Computed values

LAK run on LaTi2Ga2 (I4/mmm) finished: magnetization M = 0.5 μ_B/atom
DFT-PBEsol run on gupeiite (Fe3Si), ε_[001] = -0.8%, uniaxial finished: D(E) averaged from about 0.2 eV below to about 0.2 eV above EF = 0.902 states/eV per atom, mean carrier speed at the Fermi energy = 2.061 10⁵ m/s, degree of spin polarisation around EF = 13.37 %, max. atomic spin moment ms = 2.483 μ_B, strain energy = 0.404 meV per atom, σ_uniaxial (tensile > 0) = -1.420 GPa; vs experiment: unstrained Fe3Si (DO3, Fm-3m): ordered moment = 2.2 μB (for Fe, Fe [B] site, 8 Fe neighbours)
PET-MAD-S 1.6+D3(BJ) (machine-learned potential) run on Mg2Cd2SSe3 (P3m1) (remark: without LO-TO splitting) finished: top zone-centre optical mode = 365 cm-1
PET-OMat-S (machine-learned potential) run on Zr2Rh3Si (R-3m) finished: C44 = 46.21 GPa, νH = 0.311, longitudinal sound speed in the polycrystalline material = 5.609 km/s, polycrystalline transverse sound velocity = 2.937 km/s, Debye temperature (elastic) = 386.9 K
hybrid DFT (HSE06) run on Ga2AlNSb2 (Imm2) finished: volume = 21 Å^3/atom
PET-OMat-S (machine-learned potential) run on Sc2Sn (P63/mmc) finished: C44 = 36.15 GPa, νH = 0.282, longitudinal sound speed in the polycrystalline material = 4.794 km/s, polycrystalline transverse sound velocity = 2.640 km/s, Debye temperature (elastic) = 308.7 K
PBEsol+DMFT run on L12 CrPd3, -1.5% axial strain along [001] at fixed cross-section finished: computed energy band gap = 0.0 eV
PET-OMat-S (machine-learned potential) run on Nb6PdGa (Pm-3) finished: longitudinal sound speed in the polycrystalline material = 5.053 km/s, polycrystalline transverse sound velocity = 2.399 km/s, Debye temperature (elastic) = 309.1 K
hybrid DFT (HSE06) run on Cu2In (Cmcm) finished: computed energy band gap = 0.0 eV
optB86b-vdW run on Hf2SbS (R3m) finished: volume = 20 Å^3/atom
DFT-PBEsol run on La2CuOsSi6 (Amm2) finished: formation energy = -0.6 eV atom⁻¹
hybrid DFT (HSE06) run on Mn2CdSi (P4/mmm) (remark: doubtful) finished: frequency of the lowest Γ-point optical mode (negative values denote imaginary frequencies) = 85.11 cm-1
DFT-PBEsol run on ordered chalcopyrite ZnSnP2, ε_[001] = +0.8%, uniaxial finished: volume = 22 Å^3/atom
MS-B86bl run on CsRbCaFI3 (Imm2) finished: directional harmonic mean hole mass ⟨1/mh*⟩⁻¹ = 1.309 m₀
MACE-MPA-0 (machine-learned potential) run on YAsO4 (I41/a), on the lattice of ScAsO4 (remark: without LO-TO splitting) finished: top zone-centre optical mode = 861 cm-1; vs experiment: unstrained YAsO4 (I41/amd): highest zone-centre phonon = 896 cm⁻¹ (Raman)
DFT-PBEsol run on V2TaSn (Cmcm) (remark: without LO-TO splitting) finished: top zone-centre optical mode = 287 cm-1
DFT (r2SCAN) run on SnPbGe3Si3 (Pm), (001) biaxial strain, ε = +1.6% finished: volume = 26 Å^3/atom
DFT (r2SCAN) run on ordered In0.75Ga0.25P0.5Sb0.5 (C2), (100) biaxial strain, ε = +1% finished: unit-cell parameter a = 13.46 Å, unit cell dimension b = 6.194 Å, c-axis lattice parameter = 6.182 Å, crystallographic density Dx = 5.194 g/cc, average distance from each atom to its closest neighbor = 2.536 Å, shortest center-to-vertex distance in the Ga coordination polyhedron = 2.399 Å
DFT (r2SCAN) run on TiNbAu (P4/nmm), ε_[100] = +0.8%, uniaxial finished: computed energy band gap = 0.0 eV
DFT (r2SCAN) run on wolframite-type MgWO4 (P2/c), (001) biaxial strain, ε = -0.8% finished: volume = 11 Å^3/atom; vs experiment: unstrained MgWO4 (P2/c): volume = 10.98 Å³/atom (diffraction)
DFT (LDA) run on Ti2As (P4/nmm) finished: volume = 15 Å^3/atom
DFT-PBEsol run on Mg4RhAu (P4/mmm) finished: formation energy = -0.4 eV atom⁻¹
optB88-vdW run on Zn5Se4Te (I-4m2), +1% biaxial strain in the (100) plane finished: computed energy band gap = 0.7 eV
DFT (r2SCAN) run on ordered Mg0.75Zn0.25S (P-43m) finished: orientationally averaged electronic relative permittivity εr,∞ = 4.130, directionally averaged long-wavelength refractive index = 2.032, optical anisotropy Δn (ne − no) = 0.000
HSE12 run on ordered Cd0.25Hg0.75Te (I-42m), in the MgHg3Te4 lattice finished: computed energy band gap = 0.6 eV
hybrid DFT (HSE06) run on ordered CaCd0.5Zn1.5Te3 (P3m1) finished: computed energy band gap = 2.0 eV
DFT (r2SCAN) run on SnVAsO6 (P312) (remark: not the ground state) finished: frequency of the lowest Γ-point optical mode (negative values denote imaginary frequencies) = 179.2 cm-1
DFT (r2SCAN) run on MgCd5S2Te4 (P3m1), at 6 GPa (remark: without LO-TO splitting) finished: top zone-centre optical mode = 411 cm-1
DFT (LDA) run on AsP (P-3m1) (remark: doubtful: it relaxed to a cell whose proportions differ from the given one's by over 8%) finished: volume = 20 Å^3/atom
DFT-PBEsol run on Mg4Cu2In (R-3m) finished: D(E) averaged from about 0.2 eV below to about 0.2 eV above EF = 0.350 states/eV per atom, Hill shear modulus = 13.29 GPa, aggregate Young's modulus Y (VRH) = 36.74 GPa, C11 = 84.98 GPa, C12 = 65.65 GPa, C13 = 27.60 GPa
hybrid DFT (HSE06) run on ordered Sn0.5Ge0.5 (Cm), in the AlGe lattice finished: D(E) averaged from about 0.2 eV below to about 0.2 eV above EF = 0.392 states/eV per atom, mean carrier speed at the Fermi energy = 11.94 10⁵ m/s
DFT (r2SCAN) run on CsGaGeSeS3 (P1) finished: εs = 10